Q: What does r2SCAN meta-GGA give for MgTaVO<sub>6</sub> in Amm2, no. 38?
A: The G<sub>Hill</sub> is 21.44 GPa, the isotropic Young's modulus in the Voigt–Reuss–Hill (VRH) scheme is 57.96 GPa, the maximum zone-centre vibrational frequency of the computational cell is 991.8 cm⁻¹, the E<sub>mix</sub> (ref. MgV<sub>2</sub>O<sub>6</sub> and MgTa<sub>2</sub>O<sub>6</sub>, both Amm2) is 10.16 meV per atom, the Poisson's ratio ν<sub>H</sub> in the Hill approximation is 0.352 and the polycrystalline longitudinal elastic wave velocity v<sub>l</sub> is 4.743 km/s.

Task: estimate the DFT (PBEsol) result for CdZnSeTe(11-20) in P3m1, no. 156 (d<sub>slab</sub> = 8.5 Å).
Answer: computed band-gap energy 1.57 eV

Task: estimate the DFT (PBEsol) result for rock-salt TiN in Fm-3m, no. 225.
Answer: cell length a 4.206 angstrom, ρ<sub>calc</sub> 5.523 g/cc, average distance from each atom to its closest neighbor 2.103 angstrom and shortest nearest-neighbor distance 2.103 angstrom
When TiN (Fm-3m) is measured, a = 4.239 Å (293 K) and the density is 5.43 g/cm³ (theoretical density).

Q: What does DFT (PBE) give for hexagonal close-packed Li?
A: The DOS near E<sub>F</sub> (about ±0.4 eV) is 0.476 states/eV per atom, the isotropically averaged Drude plasma energy is 6.523 eV, the unscreened plasma energy in the basal plane is 6.476 eV, the c-axis Drude plasma frequency is 6.616 eV, the ρ × λ (directional average) is 9.578 10⁻¹⁶ Ω m² and the basal-plane ρλ is 9.588 10⁻¹⁶ Ω m².
As measured, Li (Im-3m) has a plasma energy of 6.4 eV (Drude fit to optical data) and a plasma energy of 6.4 eV (by fitting optical data).

Q: What does r2SCAN meta-GGA give for ScAuGe(10-10) in P6<sub>3</sub>mc, no. 186 (d<sub>slab</sub> = 14.9 Å)?
A: The DOS near E<sub>F</sub> (about ±0.2 eV) is 0.370 states/eV per atom.

Task: estimate the PBE+D3(BJ) result for a neutral sulfur-on-selenium antisite in NbSSe in P-6m2, no. 187 (24-atom supercell, referenced to the pure elements).
Answer: formation enthalpy -0.53 eV

Q: What does LDA+U give for a nickel-on-aluminum substitution in α-AlF<sub>3</sub> (site fraction 1/8)?
A: The computed largest spacing between adjacent energy levels near the Fermi level is 4.263 eV and the computed electronic gap between occupied and empty levels is 2.241 eV.
Measurements on undoped AlF3 (R-3c) find a band gap of 11.0 eV (approximate value).

Task: estimate the DFT (PBEsol) result for Ni(111) in Fm-3m, no. 225 (d<sub>slab</sub> = 10.2 Å).
Answer: DOS near E<sub>F</sub> (about ±0.2 eV) 1.820 states/eV per atom, spin polarization P close to the Fermi level -80.83 % and maximum site-projected spin moment 0.701 μB

Q: What does DFT (PBEsol) give for AlB2-type CaGa<sub>2</sub>(11-20) (d<sub>slab</sub> = 8.6 Å)?
A: The DOS near E<sub>F</sub> (about ±0.2 eV) is 0.825 states/eV per atom.

Q: What does DFT (PBE) give for beta-Co(111) (d<sub>slab</sub> = 8.0 Å)?
A: The DOS near E<sub>F</sub> (about ±0.2 eV) is 0.743 states/eV per atom, the spin polarization P close to the Fermi level is -60.12 % and the maximum site-projected spin moment is 1.738 μB.

Task: estimate the DFT-LDA result for Si substituting for Ga in GaBP2 in R3m (1 in 7) (remark: doubtful: it includes the strain energy of another functional's geometry).
Answer: ΔE<sub>sub</sub> 0.27 eV

Q: What does DFT (PBE) give for RhCo<sub>2</sub>(10-10) in P-3m1, no. 164 (d<sub>slab</sub> = 9.0 Å)?
A: The average distance from each atom to its closest neighbor is 2.451 angstrom, the geometric slab thickness excluding atomic radii is 7.725 angstrom and the shortest nearest-neighbor distance is 2.362 angstrom.

Q: What does HSE03 give for chalcopyrite CuGaTe<sub>2</sub>(110) (d<sub>slab</sub> = 4.2 Å)?
A: The computed band-gap energy is 1.91 eV.
In experiments on bulk CuGaTe2 (chalcopyrite, I-42d), the band gap is 1.23 eV.

Task: estimate the MACE-MPA-0 (machine-learned potential) result for NaGaSi<sub>2</sub>O<sub>6</sub> clinopyroxene.
Answer: enthalpy of formation -2.60 eV/atom

Q: What does PET-OMAD-S+D3(BJ) (machine-learned potential) give for Ga<sub>4</sub>AlAsP<sub>2</sub>Sb<sub>2</sub> in Cm, no. 8?
A: The G<sub>Hill</sub> is 35.57 GPa, the isotropic Young's modulus in the Voigt–Reuss–Hill (VRH) scheme is 90.80 GPa, the maximum zone-centre vibrational frequency of the computational cell is 421.7 cm⁻¹ and the E<sub>mix</sub> (ref. Ga<sub>4</sub>AlAs<sub>3</sub>Sb<sub>2</sub> and Ga<sub>4</sub>AlP<sub>3</sub>Sb<sub>2</sub>, both Cm) is 3.101 meV per atom.

Task: estimate the HSE06 hybrid DFT result for a bismuth-on-tin substitution in Mg<sub>2</sub>SnSe<sub>3</sub> in Immm, no. 71 (site fraction 1/5) (remark: doubtful).
Answer: net magnetic moment of the simulation cell (spin only) 0.000 μB and maximum site-projected spin moment 0.000 μB

Task: estimate the r²SCAN+rVV10 result for nevskite (BiSe) in P-3m1, no. 164.
Answer: computed electronic gap between occupied and empty levels 0.000 eV

Q: What does DFT (PBE) give for a neutral Ge-on-Zn antisite (site 2 of 2) in Zn2SnGeO6 in R3 (40-atom cell, from the pure elements)?
A: The formation enthalpy is 2.03 eV.

Q: What does DFT (PBE) give for ZrO<sub>2</sub>(100) in P4<sub>2</sub>/nmc, no. 137 (d<sub>slab</sub> = 9.0 Å) (remark: doubtful: it includes the strain energy of another functional's geometry)?
A: The E<sub>surf</sub> is 1.33 J m⁻².
As measured, ZrO2 (tetragonal, P42/nmc) has a mean surface energy of 0.9 J/m² (powder, nanostructure, surface enthalpy, nanocrystalline, area from XRD crystallite size, oxide melt solution calorimetry).

Task: estimate the DFT (PBEsol) result for MgSnO<sub>2</sub>(010) in P2<sub>1</sub>/m, no. 11 (d<sub>slab</sub> = 5.3 Å).
Answer: average distance from each atom to its closest neighbor 2.014 angstrom, geometric slab thickness excluding atomic radii 3.645 angstrom and shortest nearest-neighbor distance 1.967 angstrom

Task: estimate the PBE+D3(BJ) result for a neutral gallium monovacancy in TlGaGe<sub>2</sub>Te<sub>2</sub> in R3m, no. 160 (24 atoms/cell).
Answer: computed electronic gap between occupied and empty levels 0.000 eV

Q: What does PET-OMAD-S (machine-learned potential) give for ZrTiSi<sub>2</sub> in Pmn2<sub>1</sub>, no. 31?
A: The G<sub>Hill</sub> is 93.13 GPa, the isotropic Young's modulus in the Voigt–Reuss–Hill (VRH) scheme is 229.2 GPa, the Poisson's ratio ν<sub>H</sub> in the Hill approximation is 0.230, the polycrystalline longitudinal elastic wave velocity v<sub>l</sub> is 7.221 km/s, the S-wave velocity of the polycrystalline material is 4.274 km/s and the Debye characteristic temperature from elastic data is 560.5 K.

Q: What does DFT (PBEsol) give for ScInAlGaO6 in R3?
A: The directionally averaged hole effective mass (harmonic mean) is 1.709 m_e, the G<sub>Hill</sub> is 85.43 GPa, the isotropic Young's modulus in the Voigt–Reuss–Hill (VRH) scheme is 221.9 GPa, the C<sub>11</sub> is 348.2 GPa, the C<sub>12</sub> is 168.6 GPa and the C<sub>13</sub> is 105.4 GPa.

Task: estimate the PBE+D3(BJ) result for a neutral S vacancy (site 4 of 4) in MoSSe in P3m1 (36-atom cell).
Answer: average outward breathing displacement of the defect's nearest neighbours 0.003 angstrom and largest host-atom relaxation distance 0.084 angstrom